Calculated properties

- tetragonal WIr2Ga [No. 123]: DFT (r2SCAN) formation energy -0.39 eV per atom
- tetragonal InAlP2 [No. 115], +3% biaxial strain in the (100) plane: r²SCANh computed smallest direct gap 1.954 eV [measured: Al0.5In0.5P (alloy, F-43m): smallest direct gap = 2.69 eV (film, 5 K)]